Computed values

Calculations on Mg3P2 [P-3m1] with r²SCAN (remark: without LO-TO splitting) yield a highest optical phonon frequency at Γ of 347 cm⁻¹.
With PET-OMAD-S (machine-learned potential), we obtain for Al2Ga4P3Sb3 [P3m1, no. 156] (remark: without LO-TO splitting) a highest optical phonon frequency at Γ of 412 cm⁻¹.
Calculations on T′-La2CuO4 [I4/mmm] (+1% biaxial strain in the (110) plane) with HISS (remark: without LO-TO splitting) yield a highest optical phonon frequency at Γ of 515 cm⁻¹. Experiment gives unstrained La2CuO4 (Cmce) a highest zone-centre phonon of 684 cm⁻¹ (10 K, infrared reflectance with Kramers-Kronig analysis).
With HSE06, we obtain for V3Ag4 [P6/mmm] (remark: without LO-TO splitting) a highest optical phonon frequency at Γ of 264 cm⁻¹.
With HSE06, we obtain for AlMg2Pd2 [Immm, no. 71] (ε_[001] = +0.5%, uniaxial) (remark: without LO-TO splitting) a highest optical phonon frequency at Γ of 373 cm⁻¹.
Calculations on Sr2HfO4 [Pbam] with GGA-PBEsol (remark: without LO-TO splitting) yield a highest optical phonon frequency at Γ of 631 cm⁻¹.
With PET-OMAD-S (machine-learned potential), we obtain for Au2InPd [F-43m, no. 216] (remark: without LO-TO splitting) a highest optical phonon frequency at Γ of 149 cm⁻¹.
With GGA-PBEsol, we obtain for ZrTi3O2S2 [P3m1] (remark: without LO-TO splitting) a highest optical phonon frequency at Γ of 458 cm⁻¹.
Calculations on Hg2SSe3Zn2 [R3m, no. 160] with MACE-MPA-0 (machine-learned potential) (remark: without LO-TO splitting) yield a highest optical phonon frequency at Γ of 260 cm⁻¹.
Calculations on AlBa2BrO3 [P4/nmm, no. 129] with r²SCAN+D3(BJ) (remark: without LO-TO splitting) yield a highest optical phonon frequency at Γ of 716 cm⁻¹.
With HSE06, we obtain for Hf2MnRh [P4/mmm] (remark: without LO-TO splitting) a highest optical phonon frequency at Γ of 255 cm⁻¹.
Calculations on AlCl6Sc [C2, no. 5] (at the lattice parameters of YAlCl6) with HSE06+D3 (remark: without LO-TO splitting) yield a highest optical phonon frequency at Γ of 379 cm⁻¹.
With LDA, we obtain for ScGe [Cmcm] (remark: without LO-TO splitting) a highest optical phonon frequency at Γ of 273 cm⁻¹.
With GAM, we obtain for BiInTe2 [R-3m, no. 166] (remark: without LO-TO splitting) a highest optical phonon frequency at Γ of 94 cm⁻¹.
Calculations on AuO2Rh [P6_3/mmc, no. 194] with MACE-MPA-0 (machine-learned potential) (remark: without LO-TO splitting) yield a highest optical phonon frequency at Γ of 522 cm⁻¹.
With HSE06, we obtain for CuI2Rb3 [Immm, no. 71] (+1.5% biaxial strain in (001), no Poisson relaxation) (remark: without LO-TO splitting) a highest optical phonon frequency at Γ of 68 cm⁻¹.